{"compound": "GeSi2", "space_group": "Imma", "method": "HLE17", "computed band gap [eV]": 1.30}
{"compound": "Zn2MgSe3", "space_group": "P31m", "system": "constrained to the MgZn2S3 lattice", "method": "GW (G₀W₀@r²SCAN)", "computed smallest direct gap [eV]": 3.738}
{"compound": "In3CdBa", "space_group": "I4mm", "method": "PBEsol", "resistivity times mean free path, ρλ (in the basal plane) [10⁻¹⁶ Ω m²]": 15.24, "Poisson's ratio (Hill average)": 0.305, "longitudinal speed of sound in a polycrystal [km/s]": 3.102, "transverse speed of sound in a polycrystal [km/s]": 1.644, "elastic Debye temperature [K]": 179.3}
{"compound": "MgPb5SSe5", "space_group": "P2/m", "system": "+1.5% biaxial strain in the (001) plane", "method": "HSE06", "computed band gap [eV]": 0.82}
{"compound": "MgCdZn2S3Se", "space_group": "Cm", "method": "PBEsol", "energy of formation [eV per atom]": -0.86}
{"compound": "In7P2As3Sb2", "space_group": "R3m", "method": "PBEsol", "shear modulus (Hill average) [GPa]": 23.98, "Young's modulus (Hill average) [GPa]": 62.54, "elastic constant C11 [GPa]": 88.68, "elastic constant C12 [GPa]": 38.43, "elastic constant C13 [GPa]": 31.35, "elastic constant C33 [GPa]": 99.21}
{"compound": "IrMgP", "space_group": "P-6m2", "method": "HSE06", "computed band gap [eV]": 0.00}
{"compound": "RbCl2F", "space_group": "P4/mmm", "system": "+0.5% uniaxial strain along [100]", "method": "PET-MAD-S 1.6 (machine-learned potential)", "remark": "without LO-TO splitting", "top optical phonon [cm⁻¹]": 470}
{"compound": "CuAgB2S4", "space_group": "I-4", "method": "PBEsol", "longitudinal speed of sound in a polycrystal [km/s]": 6.286, "transverse speed of sound in a polycrystal [km/s]": 3.225, "elastic Debye temperature [K]": 438.6}
{"compound": "In3Ni3Rh3ScY2", "space_group": "Imm2", "method": "PBEsol", "volume [Å³ per atom]": 16.6}
{"compound": "Ag2Cs3I", "space_group": "P4/mmm", "method": "r2SCAN", "lowest optical phonon at the zone centre (negative if imaginary) [cm⁻¹]": 25.88}
{"compound": "rocksalt GaN", "method": "r2SCAN", "volume [Å³ per atom]": 9.4, "experimental value": "GaN (P63mc): volume 11.52 Å³/atom (diffraction)"}
{"compound": "Pt2Mo", "space_group": "Immm", "system": "under biaxial strain of -0.8% in the (100) plane", "method": "PBEsol+DMFT", "largest lasting moment of a d shell in the paramagnet [μB]": 0.152, "largest instantaneous moment of a d shell [μB]": 1.788, "mass enhancement of the quasiparticles": 1.081}
{"compound": "K3H2F", "space_group": "P-3m1", "method": "PBEsol+D3(BJ)-ATM", "lowest optical phonon at the zone centre (negative if imaginary) [cm⁻¹]": 80.76, "mean electronic relative permittivity": 2.571, "long-wavelength refractive index (mean over directions)": 1.603, "birefringence (extraordinary less ordinary index)": -0.018}
{"compound": "FeSr2H6", "space_group": "Fm-3m", "method": "PET-OMAD-S (machine-learned potential)", "shear modulus (Hill average) [GPa]": 31.24, "Young's modulus (Hill average) [GPa]": 77.37, "elastic constant C11 [GPa]": 99.11, "elastic constant C12 [GPa]": 24.40, "elastic constant C44 [GPa]": 27.72, "Poisson's ratio (Hill average)": 0.238}
{"compound": "NbAgCo4", "space_group": "F-43m", "method": "LDA", "remark": "doubtful", "net moment [μB per atom]": 0.39}